monoclinic silicon(IV) sulfide (SiS₂) (space group C2/m); HSE06+D3(BJ); calculated band gap 1.86 eV
cubic cerium gallate (CeGaO₃) (space group Pm-3m); GGA-PBEsol; reflectance (589 nm) 17.33 %; n(589 nm) 2.426; extinction coefficient κ (λ = 589 nm) 0.012; n(193 nm) 2.791; extinction coefficient κ (λ = 193 nm) 0.988
tetragonal Ga₄C₂SSe (space group I-4); GGA-PBEsol; mean atomic volume 16.7 Å³/atom
orthorhombic HgVS₂ (space group Pmc2₁), in the ferromagnetic phase; HSE06+D3(BJ); electronic DOS in a window of about ±0.4 eV centered on the Fermi energy 0.173 states/eV per atom; spin polarisation in the vicinity of the Fermi level 47.65 %; max. atomic spin moment ms 1.341 μB
V6AlGa (space group Amm2); SevenNet-0 (machine-learned potential) (remark: without LO-TO splitting); highest optical phonon frequency at Γ 256 cm^-1
Na2OsCl6 (space group R-3), -0.5% biaxial strain in the (0001) plane; optPBE-vdW; mean atomic volume 24.1 Å³/atom
monoclinic Cs₂RbTl₃I₆ (space group C2/m); r²SCAN; mean atomic volume 49.8 Å³/atom
rhombohedral C₃I₃N₃ (space group R-3c), P = 3 GPa; LDA; calculated band gap 1.73 eV
A15 V₃Au, uniaxial strain ∥ [110]: +2%; CHGNet 0.3.0 (machine-learned potential); mean atomic volume 14.6 Å³/atom [experiment: unstrained V3Au (Pm-3m): volume = 15.57 Å³/atom (diffraction)]
triclinic C₈H₈OSe₂ (space group P-1), P = 1 GPa; rVV10; calculated band gap 1.60 eV
trigonal Ti₂Nb₂CN (space group P3m1); vdW-DF-C09; electronic DOS in a window of about ±0.2 eV centered on the Fermi energy 0.726 states/eV per atom
tetragonal PdCu₅P (space group P4/mmm); r²SCAN; ΔEf -0.05 eV/atom
orthorhombic WTi₂Al₃ (space group Amm2), uniaxial strain ∥ [001]: +2.4%; GGA-PBEsol; mean atomic volume 15.5 Å³/atom
monoclinic CaBiSe₂Br (space group C2/m), biaxial ε∥ = +0.75%, (001) plane; AM05; calculated band gap 1.48 eV
triclinic SnSi₃Sb₄S₄ (space group P1); PET-OMat-S+D3(BJ) (machine-learned potential); polycrystalline shear modulus in the Voigt-Reuss-Hill approximation 12.71 GPa; Young's modulus (Voigt–Reuss–Hill average) 31.88 GPa; isotropic Poisson ratio (VRH) 0.254
NiPO4 (space group I41md); r²SCAN; lattice constant a 6.140 Å; lattice parameter c 5.416 Å; mass density 5.000 g cm⁻³; mean nearest-neighbour (NN) spacing 1.675 Å
monoclinic C₂Cl₆Se (space group P2₁/m), P = 3 GPa; r2SCAN+D3(BJ); reciprocal of the direction-averaged inverse hole effective mass 1.322 m0
triclinic Zr₈OsRu (space group P-1), uniaxial strain ∥ [001]: +0.8%; r²SCAN; mean atomic volume 20.8 Å³/atom
tetragonal Y₂Ni₄AlGe₃ (space group P-4m2); HISS; calculated band gap 0.00 eV
triclinic C₂H₇N₃S₂ (space group P-1); vdW-DF2 (remark: doubtful: it includes the strain energy of another functional's geometry); ΔEf 0.04 eV/atom
cubic RuNiPtTi (space group F-43m); optB88-vdW+SOC; electronic DOS in a window of about ±0.2 eV centered on the Fermi energy 1.450 states/eV per atom; max. atomic spin moment ms 0.395 μB; magnitude of the largest atomic orbital magnetic moment 0.025 μB
cubic cesium hexafluorostannate(IV) (Cs₂SnF₆) (space group Fm-3m); TASK; calculated band gap 8.46 eV
monoclinic BaZrPbO₅ (space group C2/c), biaxial ε∥ = +1%, (100) plane; MACE-MPA-0 (machine-learned potential); E(ε) − E(0) 1.884 meV per atom; average in-plane normal stress (+ tensile, − compressive) 1.708 GPa
monoclinic SrLaAgSe₃ (space group C2/m), biaxial ε∥ = -0.75%, (010) plane; HSE06; lattice constant a 18.68 Å; lattice parameter b 4.270 Å; lattice parameter c 8.654 Å; mass density 5.669 g cm⁻³; mean nearest-neighbour (NN) spacing 2.883 Å; d_min(Ag–first shell) 2.680 Å